Computed values

With r²SCAN, we obtain for PdAg2Ba [Cmcm, No. 63] (biaxially strained by +0.8% in the (100) plane) a maximum first-shell Pd–neighbour separation r_max of 3.334 angstrom and an out-of-plane strain ε_⊥ for the (100) orientation of -0.585 %.
Calculations on TaCo2 [Fd-3m] (+0.75% biaxial strain in the (001) plane) with GGA-PBEsol yield a net magnetization of 0.20 μ_B/atom.
With DFT-LDA, we obtain for RhSeBr [P3m1, No. 156] (fixed RhTeBr cell) a G_VRH of 10.66 GPa, a polycrystalline Young's modulus (Hill) of 24.79 GPa, a second-order elastic constant C11 of 88.56 GPa, a second-order elastic constant C12 of 16.10 GPa and a second-order elastic constant C13 of 1.63 GPa.
Calculations on beta′-RuTa with DFT-LDA yield a mean atomic volume of 15.1 Å^3/atom. Measurements on it find a volume of 15.96 Å³/atom (diffraction).
With rMS-RPBEl, we obtain for AgV6Se8 [R-3, No. 148] a mean atomic volume of 19.4 Å^3/atom.
With GGA-PBEsol, we obtain for AlCo2Mn [P4/mmm, No. 123] a density of states within about 0.4 eV of the Fermi energy of 0.608 states/eV per atom, a spin polarization P close to the Fermi level of 68.94 % and a maximum spin magnetic moment on a single atom of 2.819 μB.
Calculations on Hg2SiTe4 [C2, No. 5] with GGA-PBEsol yield a mean atomic volume of 31.4 Å^3/atom.
With PET-OMAD-S (machine-learned potential), we obtain for Ga3Al5PAs7 [Pm] (+0.8% uniaxial strain along [001]) a mean atomic volume of 22.6 Å^3/atom.
With GGA-PBEsol, we obtain for CuAgPdO4 [Imma, No. 74] (biaxially strained by -0.5% in the (001) plane) a density of states within about 0.4 eV of the Fermi energy of 0.468 states/eV per atom, an E_strained − E_unstrained of 0.290 meV atom⁻¹ and a ⟨σ_∥⟩ (tension positive) of -0.646 GPa.
Calculations on PdCo [Pmma, No. 51] (biaxially strained by +3% in the (001) plane, cell otherwise fixed) with rMS-RPBEl yield a net magnetization of 1.16 μ_B/atom. In experiments on unstrained PdCo (Fm-3m), the saturation moment per atom is 1.16 μB (extrapolated to 0 K and infinite field, magnetic induction).
Calculations on Cd3Hg2S3Te2 [R3m, No. 160] with SCAN0 yield a theoretical minimum direct band gap of 0.571 eV.
Calculations on HfMo5 [Cmmm] (on the lattice of VMo5) with OFR2 yield a theoretical band gap of 0.00 eV.